First-principles data

BaSr4V5O15 in P4/mmm by PBE+U → largest on-site spin moment 1.250 μB
CuNaSe in P4/nmm, -2.4% uniaxial deformation along [110] by PET-MAD-S 1.6 (machine-learned potential) (remark: without LO-TO splitting) → highest Γ-point phonon frequency 206 cm-1
HgTe2Zn in R3m by MACE-MPA-0 (machine-learned potential) → ΔEf -0.32 eV atom⁻¹
InGaAlN3 in P3m1, at 3 GPa by PBEsol → computed minimum direct energy gap 0.809 eV
MoN3Ti2 in Immm, at 4 GPa by MACE-MPA-0 (machine-learned potential) → average volume per atom 9.6 Å3/atom
anatase-type zirconium oxide by MACE-MPA-0 (machine-learned potential) → average volume per atom 15.0 Å3/atom [experiment: ZrO2 (P21/c): volume 11.88 Å³/atom (diffraction)]
tin(II) selenide, ultrathin sheet by PBE → unit-cell edge length a 4.284 Å, lattice parameter b 4.389 Å, mean nearest-neighbor separation 2.723 Å, out-of-plane distance between the outermost atoms 2.746 Å, smallest first-neighbour distance of tin 2.723 Å, d_max from Sn to its first coordination shell 3.234 Å
strontium titanium oxide in P4/mbm by B3LYP → computed band gap 3.63 eV [experiment: SrTiO3 (Pm-3m): band gap 3.1 eV (powder, diffuse reflectance)]